{"formula": "ordered Ga0.75Al0.25N", "sg": "P3m1", "xc": "HSE06@PBE", "calculated max. energy gap near EF [eV]": 3.423, "calculated energy of the lowest unoccupied state relative to the highest occupied state [eV]": 3.423, "experiment": "Ga0.75Al0.25N (alloy, P63mc): band gap = 3.95 eV (film, 106 nm, 300 K, spectroscopic ellipsometry)"}
{"formula": "W3MoS7Se", "sg": "P3m1", "case": "neutral S vacancy (site 7 of 7), 48-atom cell", "xc": "PBE0@PBE", "calculated max. energy gap near EF [eV]": 1.338, "calculated energy of the lowest unoccupied state relative to the highest occupied state [eV]": 1.338}
{"formula": "CdI2-type MgI2", "sg": "P-3m1", "xc": "LAK", "calculated max. energy gap near EF [eV]": 4.250, "calculated energy of the lowest unoccupied state relative to the highest occupied state [eV]": 4.250}
{"formula": "2H-SnS2", "sg": "P-3m1", "case": "under +1.6% of biaxial strain in the (0001) plane", "xc": "DFT-LDA", "calculated max. energy gap near EF [eV]": 0.888, "calculated energy of the lowest unoccupied state relative to the highest occupied state [eV]": 0.888, "experiment": "SnS2 (P-3m1): band gap = 2.28 eV (single crystal, p-type, halogen-free vapor transport, 5% excess sulfur)"}
{"formula": "cristobalite-like boron arsenate", "xc": "DFT (PBE)", "calculated max. energy gap near EF [eV]": 4.269, "calculated energy of the lowest unoccupied state relative to the highest occupied state [eV]": 4.269}
{"formula": "beta-disodium disulfide", "case": "point defect P_S, +1% (0001) epitaxial strain, dopant fraction 1/16", "xc": "hybrid DFT (HSE06)", "calculated max. energy gap near EF [eV]": 1.314, "calculated energy of the lowest unoccupied state relative to the highest occupied state [eV]": 0.000, "net spin magnetic moment per cell [Bohr magnetons]": 1, "largest atomic spin magnetic moment [Bohr magnetons]": 0.282}
{"formula": "MoSeTe", "sg": "P-6m2", "case": "neutral point defect Se_Te, 24-atom supercell at -0.75% (0001) epitaxial strain", "xc": "HSE06@PBE", "calculated max. energy gap near EF [eV]": 1.027, "calculated energy of the lowest unoccupied state relative to the highest occupied state [eV]": 1.027}
{"formula": "Ga9In2YN12", "sg": "P1", "case": "neutral point defect V_Ga (site 4 of 9), supercell of 24 atoms", "xc": "PBE0@PBE", "calculated max. energy gap near EF [eV]": 1.383, "calculated energy of the lowest unoccupied state relative to the highest occupied state [eV]": 1.383, "net spin magnetic moment per cell [Bohr magnetons]": 3, "largest atomic spin magnetic moment [Bohr magnetons]": 0.260}
{"formula": "β-moly disilicide", "xc": "HSEsol", "calculated max. energy gap near EF [eV]": 0.545, "calculated energy of the lowest unoccupied state relative to the highest occupied state [eV]": 0.545}
{"formula": "ordered In0.5Al1.5O3", "sg": "R3", "xc": "DFT (PBE)", "calculated max. energy gap near EF [eV]": 3.553, "calculated energy of the lowest unoccupied state relative to the highest occupied state [eV]": 3.553}
{"formula": "ordered Mg0.5Zn0.5O", "sg": "P-4m2", "case": "neutral point defect V_Zn, supercell of 32 atoms", "xc": "PBE+D2", "calculated max. energy gap near EF [eV]": 2.038, "calculated energy of the lowest unoccupied state relative to the highest occupied state [eV]": 0.000, "experiment": "Mg0.5Zn0.5O (alloy): band gap = 4.5 eV (film)"}
{"formula": "GaIn3Se2S2", "sg": "P3m1", "case": "point defect Al_Ga, -3% (0001) epitaxial strain, dopant fraction 1/4", "xc": "PBE+D3", "calculated max. energy gap near EF [eV]": 1.196, "calculated energy of the lowest unoccupied state relative to the highest occupied state [eV]": 1.196}